{"compound": "NiAg", "space_group": "R-3m", "method": "DFT-PBE", "volume [Å³/atom]": 14.3}
{"compound": "NiCo2RuSi8", "space_group": "Cm, No. 8", "system": "at 12 GPa", "method": "GFN1-xTB (tight binding)", "volume [Å³/atom]": 13.6}
{"compound": "LiNd2Co2", "space_group": "P4/mbm", "method": "DFT-PBE", "volume [Å³/atom]": 21.4}
{"compound": "CoCrO4", "space_group": "Cmcm", "system": "+1.6% biaxial strain in the (010) plane", "method": "DFT-PBE", "volume [Å³/atom]": 12.0, "measured": "unstrained CoCrO4 (Cmcm): volume 11.92 Å³/atom (diffraction)"}
{"compound": "andalusite (Al2SiO5)", "system": "-1.5% biaxial strain in the (001) plane", "method": "DFT-PBE", "volume [Å³/atom]": 10.8, "measured": "unstrained Al2SiO5 (Pnnm): volume 10.70 Å³/atom (298 K, diffraction)"}
{"compound": "palladium diselenide", "space_group": "Pbca, No. 61", "method": "rev-vdW-DF2", "remark": "doubtful: the cell's symmetry or starting geometry may have kept it from a lower structure", "volume [Å³/atom]": 20.1, "measured": "volume 21.20 Å³/atom (diffraction)"}
{"compound": "WGe2", "space_group": "P6222", "method": "SevenNet-0 (machine-learned potential)", "volume [Å³/atom]": 15.4}
{"compound": "Ni3Hf2Si4", "space_group": "Cmce, No. 64", "system": "+2% biaxial strain in the (001) plane", "method": "MACE-MPA-0 (machine-learned potential)", "volume [Å³/atom]": 13.9}
{"compound": "TaFe3Na2O8", "space_group": "C2/m, No. 12", "method": "PBE+U", "volume [Å³/atom]": 12.4}
{"compound": "ordered Sn0.25Ge0.5Si0.25O2", "space_group": "Imm2, No. 44", "system": "at 4 GPa", "method": "DFT (LDA)", "volume [Å³/atom]": 9.3}
{"compound": "SbAl5PAs5", "space_group": "Cm, No. 8", "method": "MACE-MPA-0 (machine-learned potential)", "volume [Å³/atom]": 23.7}
{"compound": "Sn3CuAu2", "space_group": "R-3c, No. 167", "system": "at 4.5 GPa", "method": "DFT (r2SCAN)", "volume [Å³/atom]": 20.7}
{"compound": "cubic rubidium lead iodide", "method": "PET-OMat-S (machine-learned potential)", "volume [Å³/atom]": 51.8}
{"compound": "Pb2HgSn2Te5", "space_group": "P4mm", "system": "+1% biaxial strain in the (001) plane", "method": "PET-OMAD-S (machine-learned potential)", "volume [Å³/atom]": 31.0}
{"compound": "silicon carbide", "space_group": "P63/mmc, No. 194", "method": "DFT (LDA)", "volume [Å³/atom]": 8.2, "measured": "SiC (R3m): volume 10.36 Å³/atom (diffraction)"}
{"compound": "SnSe2O6", "space_group": "Pa-3, No. 205", "method": "DFT-PBEsol", "volume [Å³/atom]": 15.5}
{"compound": "copper", "system": "+3% uniaxial strain along [111]", "method": "DFT-PBEsol", "volume [Å³/atom]": 11.5, "measured": "unstrained Cu (Fm-3m): volume 11.81 Å³/atom (diffraction)"}
{"compound": "γ-copper iodide", "method": "DFT-PBEsol", "volume [Å³/atom]": 26.2, "measured": "volume 29.08 Å³/atom (diffraction)"}
{"compound": "GeSi2O6", "space_group": "C2", "system": "+2% uniaxial strain along [001]", "method": "DFT-PBE", "volume [Å³/atom]": 13.8}
{"compound": "RuVO3", "space_group": "R32, No. 155", "method": "DFT-PBEsol", "volume [Å³/atom]": 9.7}
{"compound": "Y3BePS4", "space_group": "P-43m, No. 215", "system": "-1.5% biaxial strain in the (001) plane", "method": "DFT-PBE", "volume [Å³/atom]": 22.2}
{"compound": "Zr3HfO8", "space_group": "Amm2", "method": "DFT-PBE", "volume [Å³/atom]": 11.5}
{"compound": "ordered In0.5Ga0.5S0.125Se0.875", "space_group": "P3m1, No. 156", "system": "-1.5% biaxial strain in the (0001) plane", "method": "SevenNet-l3i5+D3(BJ) (machine-learned potential)", "volume [Å³/atom]": 26.3}
{"compound": "PbSnGe2", "space_group": "Pmn21, No. 31", "system": "-2% biaxial strain in the (001) plane", "method": "DFT-PBE", "volume [Å³/atom]": 31.2}